crystal & symmetry & case & method & remark & result & measured \\
\hline
Zr₂SnPbO₆ & P4/mmm & - & vdW-DF-cx & doubtful: it includes the strain energy of another functional's geometry & formation energy per atom -2.6 eV/atom & - \\
InYN₂ & R3̄m & - & SCAN & - & volume 14 Å³/atom & - \\
YGaN₂ & R3m & - & DFT (PBE) & - & me* 0.14 mₑ & - \\
Al₃TiCo₄ & Im3̄m & - & r2SCAN meta-GGA & - & volume 12 Å³/atom & - \\
Be₂PbGe₂ & P4/nmm & - & DFT-LDA & doubtful: the k-mesh, or the interpolation on it, may be too coarse & electronic density of states near the Fermi level (within about 0.2 eV) 0.218 states/eV per atom & - \\
NiPd₃Pt₄Si₈ & Pm & - & r2SCAN meta-GGA & - & volume 15 Å³/atom & - \\
zinc-blende SiGe & F-43m & +0.75% biaxial strain in the (001) plane & HSE06 hybrid DFT & - & computed electronic band gap 1.1 eV & Si0.5Ge0.5 (alloy, amorphous): optical gap 1.43 eV (film, hydrogenated a-Si,Ge:H, about 50 at.% Ge, magnetron sputtered, Tauc plot) \\
ordered Sn₀.₅Ge₀.₂₅Si₀.₂₅ & P4̄m2 & ε_biax = +0.5% in the (001) plane & GFN1-xTB (tight binding) & - & volume 28 Å³/atom & - \\
Al4PAs2Sb & Pm & +1.6% uniaxial strain along [001] & DFT (PBEsol) & - & me* 0.24 mₑ & - \\
GeSnSSe & R3m & - & optB88-vdW & - & volume 26 Å³/atom & - \\
CoMgO₂ & Cm & ε_biax = +0.5% in the (100) plane & MACE-MPA-0 (machine-learned potential) & - & strain energy per atom 0.360 meV per atom; avg. in-plane stress (+ = tension) 0.939 GPa & - \\
ordered In₀.₂₅Ga₀.₇₅P & R3m & - & DFT-LDA & doubtful: it includes the strain energy of another functional's geometry & formation energy per atom -0.3 eV/atom & - \\
TiMo & R-3m & at 6 GPa & DFT (PBEsol) & - & volume 15 Å³/atom & - \\
BiFe & Cmcm & - & r2SCAN meta-GGA & not the ground state & magnetic moment per atom 0.0 μB/atom & - \\
Fe₂BaS₃ & Cmcm & - & DFT (PBEsol) & - & electronic density of states near the Fermi level (within about 0.4 eV) 0.607 states/eV per atom & - \\
Al2AsP & P-4m2 & - & DFT (PBE) & - & unit cell dimension a 3.971 angstrom; unit-cell edge length c 5.615 angstrom; mass per unit volume 2.998 g/cm3; average nearest-neighbor distance 2.418 angstrom & - \\
ordered ZnS₀.₈Se₀.₂ & R3m & - & PET-OMat-S (machine-learned potential) & - & frequency of the lowest Γ-point optical mode (negative values denote imaginary frequencies) 43.13 cm-1 & - \\
AgAuNi₂ & P2/m & - & EAM (force field) & - & Voigt–Reuss–Hill shear modulus 37.13 GPa; modulus of elasticity (Hill average) 102.4 GPa; polycrystalline Poisson's ratio ν (Hill average) 0.379; polycrystalline P-wave velocity 3.950 km/s; aggregate shear-wave velocity VS 1.745 km/s; elastic-constant Debye temperature TD 241.2 K & - \\
Zr₅Hf₂CN₆ & Cm & +2.4% biaxial (001) strain at constant perpendicular cell length & PET-OMat-S (machine-learned potential) & - & strain energy per atom 23.01 meV per atom; avg. in-plane stress (+ = tension) 12.09 GPa & - \\
TiMo3Fe8 & P3m1 & -1% uniaxial strain along [0001] & DFT-LDA & - & unit cell dimension a 4.610 angstrom; unit-cell edge length c 7.378 angstrom; mass per unit volume 9.570 g/cm3; average nearest-neighbor distance 2.382 angstrom; distance from molybdenum to the closest atom in its first coordination shell 2.658 angstrom; longest Mo bond length in the first coordination shell 2.841 angstrom & - \\
InAg₃ & P3̄m1 & +2.4% biaxial (0001) strain at constant perpendicular cell length & r2SCAN meta-GGA & - & electronic density of states near the Fermi level (within about 0.2 eV) 0.273 states/eV per atom; strain energy per atom 11.60 meV per atom; avg. in-plane stress (+ = tension) 3.783 GPa & - \\
IrRuCr₆N₂ & P4/mmm & - & MACE-MPA-0 (machine-learned potential) & - & volume 11 Å³/atom & - \\
Sn₃RbCs₂I₉ & P3̄m1 & - & DFT (PBE) & - & volume 49 Å³/atom & - \\
OsNa₂Cl₃Br₃ & Fmm2 & - & DFT (PBEsol) & - & magnetic moment per atom 0.2 μB/atom & - \\
WNb3S7Se & P3m1 & +0.5% biaxial strain in the (0001) plane & PBE+D3(BJ) & - & strain perpendicular to the (0001) plane -0.156 % & - \\
ordered Cd₀.₂₅Hg₀.₅Zn₀.₂₅Te & Pmm2 & +2.4% [001] uniaxial strain, lateral dimensions fixed & Stillinger-Weber (force field) & - & strain energy per atom 3.586 meV per atom; σ_uniaxial (tensile > 0) 1.463 GPa & - \\
BiTl₂Na & Fm3̄m & - & DFT (PBE) & doubtful: differences from other cells or methods may come from unequal k-meshes, smearings or other settings; without LO-TO splitting & highest phonon wavenumber at q = 0 (without LO–TO splitting) 105 cm-1 & - \\
zinc-blende GeC & F-43m & -1.5% biaxial strain in the (110) plane & DFT-LDA & - & volume 11 Å³/atom & - \\
MgZnO2 & Pmn21 & - & DFT (PBEsol) & - & volume 12 Å³/atom & - \\
ordered Ga₀.₂₅Al₀.₇₅N & C2/m & ε_biax = +2% in the (001) plane & DFT (PBEsol) & - & unit cell dimension a 10.50 angstrom; unit-cell edge length b 3.369 angstrom; unit-cell edge length c 10.29 angstrom; mass per unit volume 4.129 g/cm3; average nearest-neighbor distance 1.910 angstrom; distance from gallium to the closest atom in its first coordination shell 1.931 angstrom & - \\
Cu3Au-type Pt₃Mn & - & P = 3 GPa & DFT-LDA & - & electronic density of states near the Fermi level (within about 0.2 eV) 0.905 states/eV per atom; avg. Fermi velocity vF 3.733 10⁵ m/s; spin polarization near the Fermi level 32.67 %; maximum spin magnetic moment on a single atom 3.652 μB & Pt3Mn (Pm-3m) at ambient pressure: ordered moment 3.6 μB (for Mn) \\
Ge₃Hf₃N₈ & P6̄ & - & DFT (PBEsol) & - & volume 15 Å³/atom & - \\